C5H3Ag2N3O5 (space group P21/c) / HSE06 hybrid DFT / theoretical electronic band gap 3.02 eV
Na2HgS2 (space group Pbca) / r2SCAN meta-GGA / theoretical electronic band gap 2.66 eV
HfZrNi2Cu2Al2 (space group P-4m2) / r2SCAN meta-GGA / theoretical electronic band gap 0.00 eV
MgMn3O7 (space group R-3) / HSE06 hybrid DFT / theoretical electronic band gap 3.62 eV
La2Co2Si (space group C2/c) / HSE06 hybrid DFT / theoretical electronic band gap 0.00 eV
MgSeO4 (space group Cmcm) / r2SCAN meta-GGA / theoretical electronic band gap 4.03 eV
Li2TiF6 (space group P42/mnm) / HSE06 hybrid DFT / theoretical electronic band gap 6.79 eV
ordered ZnSe0.8S0.2 (space group R3m) / HSE06 hybrid DFT / theoretical electronic band gap 2.46 eV; vs observed: ZnSe0.8S0.2 (P63mc): band gap = 2.84 eV (nanostructure, UV-vis absorption edge)
La8InAl7O24 (space group Pm-3m) / HSE06 hybrid DFT / theoretical electronic band gap 4.69 eV
CsMgRhF6 (space group Imma) / HSE06 hybrid DFT / theoretical electronic band gap 3.65 eV
Na2BiInS4 (space group P2/m) / r2SCAN meta-GGA / theoretical electronic band gap 1.54 eV
PHF2 (space group P212121) / HSE06 hybrid DFT / theoretical electronic band gap 4.31 eV